{"compound": "LiFeO2", "space_group": "P-4m2", "method": "DFT (PBE)", "volume [Å³ per atom]": 11}
{"compound": "Pt2CuGa4", "space_group": "P4/mmm", "method": "r2SCAN meta-GGA", "volume [Å³ per atom]": 16}
{"compound": "Ag2S", "space_group": "P42/nnm", "method": "r2SCAN+D4", "volume [Å³ per atom]": 23, "lab value": "Ag2S (P21/c): volume = 17.97 Å³/atom (diffraction)"}
{"compound": "LiTaWO6", "space_group": "Cmm2", "method": "r2SCAN meta-GGA", "volume [Å³ per atom]": 12}